Compound; Space group; Case; Theory; Cell volume per atom [Å³/atom]; lab value
La2S5Sb; Aea2, orthorhombic; -; r2SCAN; 27; -
AuGe3HfTeZr; P4/nmm, tetragonal; non-spin-polarized; r²SCAN+rVV10; 19; -
B10Hf4PbSnZr2; P3m1, trigonal; -; r2SCAN; 12; -
Cr3Fe2O12; P-1, triclinic; -; r²SCAN+U+rVV10; 13; -
Ba2MgO6Po; Fm-3m, cubic; -; r2SCAN; 14; -
BeC2MgSi; P3m1, trigonal; -; r2SCAN; 9; -
YbRh3Ge2; Imma; -; r2SCAN; 17; -
La3S2F2; R-3m; -; r2SCAN; 22; -
NaLa3GeS3; I4132; -; r2SCAN; 27; -
AgKO4SiZn; Pc, monoclinic; -; HSE06; 14; -
Ca5Te3; P4/nmm; -; r²SCAN+rVV10; 35; -
α-lithium ditellurite; -; -; r2SCAN; 14; volume = 13.79 Å³/atom (diffraction)